Compound  Space group  Theory  Remark  Result  expt.
intermetallic Zr$_2$Pd  Fmmm  DFT (r2SCAN)  -  V/N 20 Å³/atom  Zr2Pd (I4/mmm): volume = 19.87 Å³/atom (diffraction)
Na2Be2AsP  C2/m  DFT (PBEsol)  -  reciprocal of the direction-averaged inverse hole effective mass 0.366 m_0; VRH shear modulus G 37.75 GPa; Young's modulus (Voigt–Reuss–Hill average) 90.40 GPa; Γ-point frequency of the computational cell's topmost phonon branch 641.7 cm-1; formation energy referenced to the P63/mmc phases of NaBeP and NaBeAs 2.618 meV atom⁻¹; Poisson's ratio from the Hill-averaged bulk and shear moduli 0.197  -
Cs$_2$SnCl$_4$Br$_2$  I4/mmm  r²SCAN+D3(BJ)  -  theoretical bandgap energy 2.7 eV  -
ordered Hg$_{0.5}$Zn$_{0.5}$Se  Cm  PET-MAD-S 1.6 (machine-learned potential)  -  VRH shear modulus G 20.57 GPa; Young's modulus (Voigt–Reuss–Hill average) 54.66 GPa; Poisson's ratio from the Hill-averaged bulk and shear moduli 0.329; longitudinal wave speed c$_L$ in a polycrystal 3.449 km s⁻¹; polycrystalline transverse sound velocity 1.742 km s⁻¹; θ$_D$ from elastic constants 196.4 K  -
intermetallic Zr$_4$NiRu  I422  DFT (r2SCAN)  -  electronic density of states near the Fermi level (within about 0.2 eV) 1.166 states/eV per atom  -
Na2AlGaSe4  I-42m  DFT (PBEsol)  without LO-TO splitting  maximum zone-center phonon frequency (no LO-TO splitting) 365 cm-1  -
TlBiTe2  R3m  hybrid DFT (HSE06)  -  theoretical direct band gap 0.924 eV  -
intermetallic Co$_2$Al$_3$  P$\bar{3}$m1  DFT-LDA  -  V/N 13 Å³/atom  -